Calculated properties

A sheet of VSe2 was studied in PBE (remark: doubtful), where its net magnetic moment μ equals 0.2 μB per atom.
L10 FeNi was studied in WC, where its net magnetic moment μ equals 1.6 μB per atom. When FeNi (alloy, Fm-3m) is measured, the saturation moment per atom is 1.64 μB (magnetic induction).
NiAs-type CrTe in P6₃/mmc, No. 194 (spins ferromagnetic) was studied in PBE, where its net magnetic moment μ equals 1.9 μB per atom. Measurements on CrTe (P63/mmc) find a saturation moment per atom of 1.065 μB (10 K, magnetisation against field).
HfTiV2O8 in P2 (+1.6% biaxial strain in the (001) plane) was studied in PW91, where its net magnetic moment μ equals 0.2 μB per atom.